Within PBEsol, LiYAg2P2 [P-3m1] is found to have a calculated band gap of 0.00 eV.
Bi₂Ni [No. 12] was studied in r²SCAN (remark: without LO-TO splitting), where its highest zone-center phonon frequency equals 211 cm⁻¹.
GaCuSr [No. 194] was studied in LDA, where its volume equals 22.0 Å³ per atom.
Within HSE06, TiSr₆O₈ [No. 225] is found to have a calculated smallest direct gap of 4.770 eV.
Within Stillinger-Weber (force field), Cd3HgZn2Te6 [Cm] (+2% biaxial strain in the (100) plane) is found to have a volume of 32.5 Å³ per atom.
CuAuRb₂Te₂ [No. 187] was studied in PBEsol, where its lowest optical phonon at the zone centre (negative if imaginary) equals 32.98 cm⁻¹.
InEr₃O [No. 221] was studied in r²SCAN, where its formation energy equals -1.84 eV per atom.
Cu₂ScYO₄ [No. 164] was studied in r2SCAN+D3(BJ), where its calculated smallest direct gap equals 2.703 eV.
Within PBEsol, NiPd [No. 221] (remark: without LO-TO splitting) is found to have a highest zone-center phonon frequency of 226 cm⁻¹.
GaHg₂CuTe₃S [No. 8] (+3.6% biaxial strain in the (001) plane) was studied in PBEsol, where its energy relative to the unstrained cell equals 11.00 meV/atom and its mean in-plane stress, positive in tension equals 1.684 GPa.
Pb₃SrS₄ [No. 166] (-1% uniaxial strain along [1-100]) was studied in r2SCAN+rVV10, where its volume equals 26.5 Å³ per atom.
Within r²SCAN, Tl₂RbKO₂ [No. 8] (-2.4% biaxial strain in the (010) plane) (remark: without LO-TO splitting) is found to have a highest zone-center phonon frequency of 380 cm⁻¹.
Ni₂Sr₅BaO₈ [No. 5] was studied in HSE06, where its calculated band gap equals 3.44 eV.
Within SevenNet-l3i5 (machine-learned potential), monoclinic BiBaO₃ [No. 12] is found to have a volume of 17.2 Å³ per atom. In experiments on it, the volume is 16.51 Å³/atom (diffraction).
Ga₂InAg₃Te₆ [No. 5] was studied in BEEF-vdW, where its highest zone-centre vibration of the computed cell equals 193.8 cm⁻¹.
Within PBEsol+SOC, MoRb₂H₄Br₂ [No. 139] is found to have a net magnetic moment of 0.22 μB per atom.